[PBE0] Th3Si2 in P4/mbm: E_form = -0.8 eV atom⁻¹; vs expt.: formation enthalpy -279.6 kJ/mol (298 K)
[BEEF-vdW] Ba2ZnV2O8 in P21/c: E_form = -2.7 eV atom⁻¹
[HSE06+D3] β-germanium disulphide in P21/c: E_form = -0.4 eV atom⁻¹; vs expt.: formation enthalpy -125 kJ/mol (at 298 K, by fluorine bomb calorimetry)
[LDA] potassium trihydrogen selenite in Pbcn: E_form = -1.3 eV atom⁻¹; vs expt.: formation enthalpy -1329.1 kJ/mol, or -1.1479 eV/atom (polycrystal, 298.15 K, solution calorimetry)
[optB88-vdW] B3 beryllium selenide: E_form = -0.9 eV atom⁻¹
[revPBE+D3] rutile osmium(IV) oxide: E_form = -0.8 eV atom⁻¹; vs expt.: formation enthalpy -70.4 kcal/mol, or -1.02 eV/atom (298 K)
[r2SCAN-L] type-a potassium trifluorocuprate(II): E_form = -2.3 eV atom⁻¹
[r2SCAN+rVV10] Cr23C6 in Fm-3m: E_form = 0.1 eV atom⁻¹; vs expt.: formation enthalpy -87.2 kcal/mol (298 K)
[BLYP] perite (PbBiO2Cl): E_form = -1.3 eV atom⁻¹
[RPA] LuAg2 in I4/mmm, on the r2SCAN structure: E_form = -0.3 eV atom⁻¹
[r2SCAN] Ag8SiS6 in Pna21 (remark: it relaxed far from the starting structure): E_form = -0.3 eV atom⁻¹
[r2SCAN, corrected for spin-orbit coupling] α-bismuth triselenide: E_form = -0.3 eV atom⁻¹; vs expt.: formation enthalpy -145.5 kJ/mol, or -0.3016 eV/atom (298.15 K)
[r2SCAN+D3] monocalcium gallate in Pna21: E_form = -2.5 eV atom⁻¹
[rev-vdW-DF2] HoIr in Pm-3m: E_form = -0.9 eV atom⁻¹; vs expt.: formation enthalpy -161 kJ/mol (298 K, high temperature calorimetry)
[PBEsol] cuprous hydride in P63mc: E_form = 0.1 eV atom⁻¹; vs expt.: formation enthalpy 5.1 kcal/mol, or 0.111 eV/atom (298 K)
[PET-OMATPES (a learned potential that was trained on r2SCAN), at its own relaxed structure and not DFT's] alpha-KHF2 in I4/mcm: E_form = -2.5 eV atom⁻¹; vs expt.: formation enthalpy -920.1 kJ/mol (tetragonal, 298 K)